Crystal	Space group	Case	experiment	Theory	Result
1T-tin(IV) selenide	P-3m1	sheet, 2 layers	SnSe2 (P-3m1): electron affinity 5.18 eV (n-type)	r2SCAN meta-GGA	electron affinity 5.32 eV
θ-aluminium oxide (001) surface	-	22.0 Å film	Al2O3 (amorphous): electron affinity 3 eV	DFT (PBE)	electron affinity 3.78 eV
In3GaSe3S	P3m1	-	-	B3LYP	calculated largest gap near E_F 1.598 eV; calculated ε(lowest unoccupied) − ε(highest occupied) 1.598 eV
Ge4TeSe3	R3m	Bi substituting for Te, 1 in 4	-	rSCAN	calculated ε(lowest unoccupied) − ε(highest occupied) 0.000 eV
Mo4S3Se2Te3	Cm	-	-	PBE+D3(BJ)	cell length a 26.51 Å; b 3.308 Å; c lattice constant 5.679 Å
CuPt-ordered InGaSb2 (11-20) surface	R3m	8.9 Å film	-	DFT (PBEsol)	electron affinity 3.96 eV
Ruddlesden–Popper Ba3Zr2O7	-	neutral vacancy on the oxygen sublattice (V_O) (site 3 of 3), 24-atom cell	-	r2SCAN+rVV10	calculated largest gap near E_F 2.691 eV; calculated ε(lowest unoccupied) − ε(highest occupied) 0.000 eV
Ga3AsSb2	Imm2	-	-	DFT-LDA	mean atomic volume 25.8 Å3/atom
Ga2BAs3 (100) surface	Imm2	7.6 Å film	-	DFT (PBE)	ionization potential 4.93 eV
Mg2STe	Cm	substitutional bismuth on the tellurium site (Bi_Te), under +2.4% of biaxial strain in the (11-20) plane (on the ordered crystal's own axes), 1 in 8	-	DFT (PBE)	substitution energy E_sub 2.38 eV
Ca3Ag3Sb2As	P-62m	-	-	PET-OMAD-S+D3(BJ) (machine-learned potential)	formation energy per atom -0.77 eV per atom
MoReS3Se	Pm	sheet, 2 layers	-	PBE+D3(BJ)	cleavage energy 0.59 J m⁻²
In3GaN3As	Cm	-	-	PET-OMAD-S (machine-learned potential)	G_H 38.28 GPa; modulus of elasticity (Hill average) 101.6 GPa; maximum zone-centre vibrational frequency of the computational cell 529.6 cm-1; mixing energy relative to In4N3As and Ga4N3As in the Cm structure 26.32 meV per atom; Poisson's ratio (Voigt–Reuss–Hill average) 0.327; empirically estimated Vickers hardness 5.780 GPa
Ga4AlP5 (100) surface	Imm2	3.9 Å film	-	r2SCAN+D3(BJ)	ionization potential 5.90 eV
rock-salt silver(I) bromide	-	neutral bromine self-interstitial (Br_i), 32-atom cell	undoped AgBr (Fm-3m): band gap 2.5 eV (powder, UV-vis diffuse reflectance)	DFT (PBEsol)	calculated largest gap near E_F 0.662 eV; calculated ε(lowest unoccupied) − ε(highest occupied) 0.000 eV
geversite (platinum diantimonide)	-	substitutional cobalt on the platinum site (Co_Pt), 1 in 8	-	r2SCAN meta-GGA	cell length a 6.469 Å; average nearest-neighbor distance at the 6-coordinate dopant site 2.578 Å; relative variation of the volume per atom -1.514 %